| crystal | space group | system | functional | result | experimental value |
|---|---|---|---|---|---|
| Mg2Cu3In | Cmmm | - | DFT-PBEsol | density 6.386 g/cm3; average nearest-neighbor distance 2.687 Å; lattice constant a 4.286 Å; b 12.84 Å; c-axis length 3.347 Å; ⟨d⟩ from the Cu site to its 8 NNs 2.718 Å | - |
| MoNb2Ru3 | P4/mmm | - | DFT-r2SCAN | density 10.51 g/cm3; average nearest-neighbor distance 2.712 Å; lattice constant a 2.956 Å; c-axis length 10.58 Å; ⟨d⟩ from the Mo site to its 8 NNs 2.690 Å | - |
| ordered In0.5Ga1.5PBi | Amm2 | - | DFT-r2SCAN | density 6.153 g/cm3; average nearest-neighbor distance 2.527 Å; lattice constant a 4.247 Å; b 8.401 Å; c-axis length 12.16 Å; ⟨d⟩ from the Bi site to its 4 NNs 2.723 Å | - |
| Li2MgGeSeS3 | P1 | - | DFT-r2SCAN | density 2.730 g/cm3; average nearest-neighbor distance 2.324 Å; lattice constant a 5.686 Å; b 5.729 Å; c-axis length 6.663 Å; average nearest-neighbor distance around S (CN = 4) 2.398 Å | - |
| Ti2Ge | P-62m | - | DFT-r2SCAN | density 5.736 g/cm3; average nearest-neighbor distance 2.611 Å; lattice constant a 6.929 Å; c-axis length 3.517 Å; average distance from the Ti site to its first coordination shell 2.925 Å | - |
| ordered CaAuAs0.75P0.25 | Cm | - | DFT-PBEsol | density 7.801 g/cm3; average nearest-neighbor distance 2.698 Å; lattice constant a 17.36 Å; b 4.353 Å; c-axis length 7.523 Å; lattice angle β of the conventional cell 115.7 deg | - |
| ordered PtGe0.5Si0.5 | Pmn21 | - | DFT-r2SCAN | density 12.94 g/cm3; average nearest-neighbor distance 2.452 Å; lattice constant a 3.642 Å; b 5.744 Å; c-axis length 6.021 Å; ⟨d⟩ from the Pt site to its 10 NNs 2.717 Å | - |
| Cu2CdSnS2Se2 | Fmm2 | - | DFT-r2SCAN | density 5.280 g/cm3; average nearest-neighbor distance 2.387 Å; lattice constant a 8.072 Å; b 8.078 Å; c-axis length 11.20 Å; ⟨d⟩ from the Sn site to its 4 NNs 2.511 Å | - |
| half-Heusler ZrPdGe | F-43m | - | DFT-r2SCAN | density 7.775 g/cm3; average nearest-neighbor distance 2.657 Å; lattice constant a 6.135 Å; ⟨d⟩ from the Zr site to its 4 NNs 2.657 Å | - |
| B2 RhHf | - | - | DFT-r2SCAN | density 13.57 g/cm3; average nearest-neighbor distance 2.818 Å; lattice constant a 3.253 Å; ⟨d⟩ from the Hf site to its 8 NNs 2.818 Å | a = 3.227 Å (diffraction) |
| ordered BaGe1.5Sn0.5 | Pmm2 | - | DFT-PBEsol | density 5.813 g/cm3; average nearest-neighbor distance 2.891 Å; lattice constant a 4.555 Å; b 4.791 Å; c-axis length 8.001 Å; ⟨d⟩ from the Ge site to its 3 NNs 2.620 Å | - |
| NaSbSe2 | R-3m | - | DFT-PBEsol | density 4.960 g/cm3; average nearest-neighbor distance 2.906 Å; lattice constant a 4.088 Å; c-axis length 21.00 Å; ⟨d⟩ from the Sb site to its 6 NNs 2.871 Å | NaSbSe2 (β, NaCl type, high-temperature modification, Fm-3m): density = 4.68 g/cm³ (directly measured, not X-ray density) |
| Li2PtH6 | Fm-3m | (001) biaxial strain, ε = +3.6% | DFT-r2SCAN | density 4.536 g/cm3; average nearest-neighbor distance 1.800 Å; minimum first-shell distance around Li 2.387 Å; maximum distance from Li to its first-shell neighbors 2.451 Å; out-of-plane strain ε⊥ for the (001) orientation -2.059 % | - |
| InBiS2 | P2/c | - | DFT-PBEsol | density 6.394 g/cm3; average nearest-neighbor distance 2.626 Å; lattice constant a 8.663 Å; b 3.709 Å; c-axis length 6.467 Å; lattice angle β of the conventional cell 104.1 deg | - |
| PtTa2S3Se3 | P3m1 | - | r2SCAN+rVV10 | density 7.842 g/cm3; average nearest-neighbor distance 2.486 Å; lattice constant a 3.492 Å; c-axis length 17.84 Å; ⟨d⟩ from the Ta site to its 6 NNs 2.543 Å | - |
| LaZnPO | P4/nmm | - | DFT-r2SCAN | density 5.760 g/cm3; average nearest-neighbor distance 2.421 Å; lattice constant a 4.027 Å; c-axis length 8.932 Å; ⟨d⟩ from the La site to its 4 NNs 2.366 Å | a = 4.04, c = 8.908 Å (powder) |